{"formula": "tetragonal In₅P₄As", "sg": "I4̄", "xc": "GGA-PBEsol", "volume [Å^3/atom]": 25.9}
{"formula": "cubic TiPdZn₂", "sg": "Fm3̄m", "case": "+1.6% uniaxial strain along [110]", "xc": "PET-MAD-S 1.6 (machine-learned potential)", "volume [Å^3/atom]": 14.4}
{"formula": "monoclinic AlGeSiO₆", "sg": "P2", "case": "-1.6% biaxial strain in the (001) plane", "xc": "PET-OMAD-S (machine-learned potential)", "volume [Å^3/atom]": 15.9}
{"formula": "BiFeO3", "sg": "R3m", "measured": "BiFeO3 (R3c): volume 12.36 Å³/atom (296 K, diffraction)", "xc": "MACE-MPA-0 (machine-learned potential)", "volume [Å^3/atom]": 13.7}
{"formula": "cubic TaPtSi", "sg": "F4̄3m", "xc": "DFT-LDA", "volume [Å^3/atom]": 17.2}
{"formula": "TiAl", "sg": "P-6m2", "case": "+1% biaxial strain in the (0001) plane", "xc": "GGA-PBE", "volume [Å^3/atom]": 16.9}
{"formula": "tetragonal TaWCr₂N₂", "sg": "P4mm", "xc": "PET-OMat-S (machine-learned potential)", "volume [Å^3/atom]": 11.0}
{"formula": "cubic Cu₄Zn₄AsP₃", "sg": "P4̄3m", "case": "-3% biaxial strain in the (001) plane", "xc": "r2SCAN+rVV10", "volume [Å^3/atom]": 14.8}
{"formula": "trigonal WMo₃S₄Se₄", "sg": "P3m1", "xc": "PBE+D3(BJ)", "volume [Å^3/atom]": 18.5}
{"formula": "antiperovskite Cr3GaN", "sg": "Pm-3m", "xc": "r2SCAN meta-GGA", "volume [Å^3/atom]": 11.0}
{"formula": "monoclinic K₃GaTe₃", "sg": "P2₁/c", "xc": "GGA-PBE", "volume [Å^3/atom]": 40.1}
{"formula": "orthorhombic PdNiGeSi", "sg": "Pmm2", "xc": "optB86b-vdW", "volume [Å^3/atom]": 13.9}
{"formula": "monoclinic GeSeO₄", "sg": "P2/m", "case": "at 7.5 GPa", "xc": "PET-OMat-S (machine-learned potential)", "volume [Å^3/atom]": 10.6}
{"formula": "monoclinic KNaH₂Te₂", "sg": "Pm", "case": "+2.4% uniaxial strain along [010]", "xc": "PET-MAD-S 1.6 (machine-learned potential)", "volume [Å^3/atom]": 27.6}
{"formula": "hexagonal FeS", "sg": "P6₃/mmc", "measured": "FeS (P-62c): volume 15.09 Å³/atom (diffraction)", "xc": "PET-OMat-S (machine-learned potential)", "remark": "doubtful: it relaxed to a cell whose proportions differ from the given one's by over 8%", "volume [Å^3/atom]": 14.1}
{"formula": "tiemannite (HgSe)", "case": "+2.4% biaxial strain in the (111) plane", "measured": "unstrained HgSe (F-43m): volume 28.15 Å³/atom (diffraction)", "xc": "r2SCAN+rVV10", "volume [Å^3/atom]": 30.0}